| Compound | Symmetry | Case | Theory | Result | lab value |
|---|---|---|---|---|---|
| O2Th | Fm-3m | -0.75% uniaxial strain along [111] | DFT (PBEsol) | volume per atom 14 Å^3/atom | unstrained O2Th (Fm-3m): volume 14.63 Å³/atom (diffraction) |
| Cu4In2TiZr | P4/mmm | - | DFT (PBEsol) | electrical resistivity at 300 K 19 μΩ-cm | - |